DFT results

With vdW-DF-C09, we obtain for a Ga atom occupying a B lattice site (Ga_B) in orthorhombic RuB2 (with 6.25% gallium) a DOS within ~0.4 eV of E_F of 0.271 states/eV per atom. Calculations on W4Ag (I4/m, #87) with DFT (PBEsol) yield a DOS within ~0.4 eV of E_F of 0.780 states/eV per atom. Calculations on an Ag atom occupying a Ru lattice site (Ag_Ru) (site 1 of 9) in Ru9Ir7 (P3m1, #156) (with 11.1% silver) with hybrid DFT (HSE06) yield a DOS within ~0.4 eV of E_F of 0.713 states/eV per atom. With hybrid DFT (HSE06), we obtain for a Sb atom occupying a Zr lattice site (Sb_Zr) in rock-salt ZrC (Fm-3m, #225) (sublattice concentration 1/16) a DOS within ~0.4 eV of E_F of 0.132 states/eV per atom. Calculations on a Si atom occupying a Ge lattice site (Si_Ge) in Ni2In-type MnCoGe (sublattice concentration 1/12) with DFT (r2SCAN) yield a DOS within ~0.4 eV of E_F of 0.472 states/eV per atom, a spin polarization ratio near the Fermi energy of -9.18 %, a net μ_spin per cell of 51.74 μB and a max. atomic spin moment m_s of 3.660 μB. Calculations on a Ge atom occupying a P lattice site (Ge_P) in In4N2PAs (P3m1, #156) (sublattice concentration 1/4) with r2SCAN+SOC yield a DOS within ~0.4 eV of E_F of 0.138 states/eV per atom. With HSEsol, we obtain for Sr2Pt4Zn3In (P-4m2, #115) a DOS within ~0.4 eV of E_F of 0.289 states/eV per atom. With BEEF-vdW, we obtain for a neutral Cu monovacancy (V_Cu) (site 4 of 4) in Au5Cu7 (C2/m, #12) (supercell size: 36 atoms) a DOS within ~0.4 eV of E_F of 0.290 states/eV per atom. With DFT (PBEsol), we obtain for Sr8Ir4Co3Pt (R3m, #160) a DOS within ~0.4 eV of E_F of 0.926 states/eV per atom, a spin polarization ratio near the Fermi energy of -26.35 %, a max. atomic spin moment m_s of 1.163 μB and an enthalpy of mixing ΔH_mix from the R3m end members Sr2IrPt and Sr2IrCo of -0.360 meV per atom. With DFT (PBEsol), we obtain for a Pb atom occupying a Ga lattice site (Pb_Ga) (4-fold site) in Y2Pt4Ga3Si (C222, #21) (sublattice concentration 1/9) (remark: doubtful: it relaxed to a cell whose proportions differ from the given one's by over 8%) a DOS within ~0.4 eV of E_F of 0.448 states/eV per atom. Calculations on NbNi4P2 (P42/mnm, #136) with DFT-LDA yield a DOS within ~0.4 eV of E_F of 0.684 states/eV per atom. Calculations on Ti2TaAl9 (Fmmm, #69) with r2SCAN+rVV10 yield a DOS within ~0.4 eV of E_F of 0.330 states/eV per atom. With HISS, we obtain for a neutral Mo monovacancy (V_Mo) (site 5 of 5) in Mo12PtSi3 (Pmmm, #47) (supercell size: 32 atoms) a DOS within ~0.4 eV of E_F of 0.430 states/eV per atom. With hybrid DFT (HSE06), we obtain for Ag substituting for Pt in SrMg2PtSi (I4mm) (1 in 5) a DOS within ~0.4 eV of E_F of 0.315 states/eV per atom. Calculations on SnGe5C2 (Pmm2) with DFT (PBEsol) (remark: doubtful) yield a DOS within ~0.4 eV of E_F of 0.275 states/eV per atom. Calculations on a Ge atom occupying a Si lattice site (Ge_Si) (10-fold site) in Ti5Si3 (I4/mcm, #140) (sublattice concentration 1/12) with rev-vdW-DF2 yield a DOS within ~0.4 eV of E_F of 1.062 states/eV per atom. With DFT (r2SCAN), we obtain for a Ta atom occupying a Nb lattice site (Ta_Nb) in NbSi4C5 (P3m1, #156) (sublattice concentration 1/7) a DOS within ~0.4 eV of E_F of 0.212 states/eV per atom. Calculations on an Au atom occupying a Cu lattice site (Au_Cu) in Ti2CuH2 (I4/mmm, #139) (sublattice concentration 1/5) with DFT (PBEsol) yield a DOS within ~0.4 eV of E_F of 0.762 states/eV per atom. Calculations on Ta4GaSe4S4 (F-43m, #216) with r2SCAN+SOC yield a DOS within ~0.4 eV of E_F of 0.450 states/eV per atom. Calculations on Sn substituting for As (8-fold site) in Sr2Ag4SbAs3 (C222) (1 in 9) with DFT-LDA yield a DOS within ~0.4 eV of E_F of 0.264 states/eV per atom. Calculations on Ir substituting for Rh (next to 1 Mn, 5 Rh and 8 Ti) in Ti4MnRh3 (P4/mmm) (1 in 12) with DFT (r2SCAN) (remark: doubtful: the cells may differ in a second way, such as a distortion that only some of them made, so their differences needn't come from the stated change) yield a DOS within ~0.4 eV of E_F of 0.734 states/eV per atom. With DFT (PBEsol), we obtain for Mn3N2 (P4/mmm) a DOS within ~0.4 eV of E_F of 0.640 states/eV per atom and a max. atomic spin moment m_s of 2.445 μB. Experimentally, Mn3N2 (I4/mmm) has an ordered moment of 3.4 μB (for Mn, 11 K, neutron powder diffraction). With HISS, we obtain for MnPd5As (P4/mmm, #123) a DOS within ~0.4 eV of E_F of 0.216 states/eV per atom, a spin polarization ratio near the Fermi energy of 18.46 % and a max. atomic spin moment m_s of 4.625 μB. With r2SCAN-L, we obtain for a neutral Ga antisite on the Pt site (Ga_Pt) (site 1 of 4) in Ca2Pt7GaP3 (I-4m2, #119) (supercell size: 26 atoms) a DOS within ~0.4 eV of E_F of 0.365 states/eV per atom. Calculations on YNb2Al4 (I4/mmm, #139) with DFT (r2SCAN) yield a DOS within ~0.4 eV of E_F of 0.552 states/eV per atom. With r2SCAN+D3(BJ), we obtain for a neutral Mo monovacancy (V_Mo) (next to 5 S and 1 Se) in NbMo3S7Se (Cm, #8) (supercell size: 24 atoms) (remark: doubtful: the cell, or its vacuum, may be too small for this result) a DOS within ~0.4 eV of E_F of 0.408 states/eV per atom. With HISS, we obtain for a P atom occupying a C lattice site (P_C) (next to 3 Ta and 3 Ti) in TaTi2C3 (P-3m1, #164) (sublattice concentration 1/12) a DOS within ~0.4 eV of E_F of 0.182 states/eV per atom. With MS-B86bl, we obtain for a Pd atom occupying a Cu lattice site (Pd_Cu) in MgPtCuIn (F-43m, #216) (sublattice concentration 1/8) a DOS within ~0.4 eV of E_F of 0.311 states/eV per atom. Calculations on a W atom occupying a Zr lattice site (W_Zr) in ZrTi2NiSi4 (Pm, #6) (sublattice concentration 1/4) with DFT (PBEsol) (remark: doubtful: the average over energy may be far from the value at the Fermi level itself, and can even change the other way) yield a DOS within ~0.4 eV of E_F of 0.542 states/eV per atom. Calculations on a neutral Al self-interstitial (Al_i) in VAl12 (Im-3, #204) (supercell size: 52 atoms) with DFT (PBEsol) yield a DOS within ~0.4 eV of E_F of 0.477 states/eV per atom. With hybrid DFT (HSE06), we obtain for a neutral La self-interstitial (La_i) in La2Ni4P3 (I-4m2, #119) (supercell size: 36 atoms) a DOS within ~0.4 eV of E_F of 0.246 states/eV per atom. With rVV10, we obtain for a neutral Hf self-interstitial (Hf_i) in Hf2Zr2TaSe10 (P-3m1, #164) (supercell size: 45 atoms) a DOS within ~0.4 eV of E_F of 0.373 states/eV per atom.